DFT results

scheelite-type strontium molybdate (at 12 GPa) was studied in GLLB-SC, where its effective mass of electrons equals 3.51 mₑ. Within MS-PBEl, NiV2S6 (C2/m) (remark: doubtful: it includes the strain energy of another functional's geometry) is found to have a ΔEf of -0.55 eV/atom. SrTiV2O8 (P-3m1) was studied in PBEsol, where its average volume per atom equals 14.5 Å^3/atom. Within LDA, ordered Al0.5In0.5S (R3m) is found to have a c44 of 32.95 GPa, a Poisson's ratio (Voigt–Reuss–Hill average) of 0.251, a polycrystalline P-wave velocity of 5.131 km s⁻¹, a transverse elastic wave velocity in the polycrystal of 2.959 km s⁻¹ and a Debye temperature derived from elastic moduli of 364.2 K. Hg4S2SeTe (P-4m2) was studied in r2SCAN, where its K0 equals 51 GPa. Ti3FeRh2 (P4/mmm) was studied in PBEsol, where its power reflection coefficient at 589 nm equals 54.40 %, its imaginary refractive index (589 nm) equals 3.211 and its 193 nm refractive index equals 0.827. Within HSE06, Au2Lu (P6/mmm) is found to have a mean density of states in a window of roughly ±0.2 eV centred on EF of 0.513 states/eV per atom and a mean Fermi speed of 6.873 10⁵ m/s. Ag2AlTe4Zn (Ama2) was studied in HSE06, where its theoretical band-gap energy equals 0.00 eV. Within MACE-MPA-0 (machine-learned potential), Co5NiPd4 (P-6m2) is found to have a c44 of 52.55 GPa, a Poisson's ratio (Voigt–Reuss–Hill average) of 0.333, a polycrystalline P-wave velocity of 5.169 km s⁻¹, a transverse elastic wave velocity in the polycrystal of 2.585 km s⁻¹ and a Debye temperature derived from elastic moduli of 368.0 K. CuF4Pb (C2/m) was studied in LAK, where its net magnetization equals 0.17 μB/atom. Experimentally, Rb2O (Fm-3m) at ambient pressure has a volume of 25.52 Å³/atom (diffraction). antifluorite rubidium monoxide (at 1.5 GPa) was studied in HSE06, where its average volume per atom equals 24.6 Å^3/atom. Mg2O7Ta2 (C2/m) was studied in HSE06, where its average volume per atom equals 13.6 Å^3/atom.